Within DFT (r2SCAN), Cu2ZnSiS4 (Pmn21) (-0.75% biaxial strain in the (001) plane) is found to have an average volume per atom of 17.7 Å3/atom. In experiments on unstrained Cu2ZnSiS4 (Pmn21), the volume is 18.26 Å³/atom (296 K, diffraction).
Within DFT (r2SCAN), YPdZn$_4$ (R3m) is found to have an average volume per atom of 16.6 Å3/atom.
Within DFT (r2SCAN), RuNiCu (I4mm) is found to have an average volume per atom of 11.9 Å3/atom.
Within DFT-PBEsol, CuAl$_6$Ge$_2$ (P$\bar{6}$2m) is found to have an average volume per atom of 16.3 Å3/atom.
Ca$_2$LaSi$_6$ (P6/mmm) was studied in PET-OMat-S (machine-learned potential), where its average volume per atom equals 21.1 Å3/atom.
Within SevenNet-0 (machine-learned potential), Rh$_2$CuSi$_2$ (P4/mbm) is found to have an average volume per atom of 13.5 Å3/atom.
ZrCo2Sn (I4/mmm) was studied in PET-OMat-S (machine-learned potential), where its average volume per atom equals 15.6 Å3/atom. Measurements on ZrCo2Sn (Fm-3m) find a volume of 15.13 Å³/atom (diffraction).
Al$_4$As$_3$Sb (Pmm2) was studied in GFN1-xTB (tight binding), where its average volume per atom equals 22.5 Å3/atom.
Zn$_5$S$_2$Se$_2$Te (R3m) was studied in PET-OMat-S+D3(BJ) (machine-learned potential), where its average volume per atom equals 22.4 Å3/atom.
Within MS0, HfTiN (Cmmm) is found to have an average volume per atom of 13.7 Å3/atom.
Within DFT-PBEsol, FrLaS$_2$ (P6$_3$/mmc) is found to have an average volume per atom of 32.2 Å3/atom.
Within HISS, TiZrIn (I4mm) is found to have an average volume per atom of 20.4 Å3/atom.